melilite-type Y2Be2SiO7: calculated and measured properties

Density: calculated: LDA 4.59 g/cm³; HSE06 4.44 g/cm³; r2SCAN 4.42 g/cm³ | experiment: 4280 kg/m³, or 4.28 g/cm³
Lattice constant a: calculated: HSE06 7.273 Å; r2SCAN 7.285 Å | experiment: 7.283 Å (X-ray diffraction); 7.281 Å (diffraction)
Volume: calculated: HSE06 10.47 Å³/atom; LDA 10.12 Å³/atom; r2SCAN 10.51 Å³/atom; r2SCAN+D3(BJ) 10.41 Å³/atom; PBEsol 10.42 Å³/atom; SevenNet-0 (machine-learned potential) 10.8 Å³/atom | experiment: 10.50 Å³/atom (diffraction)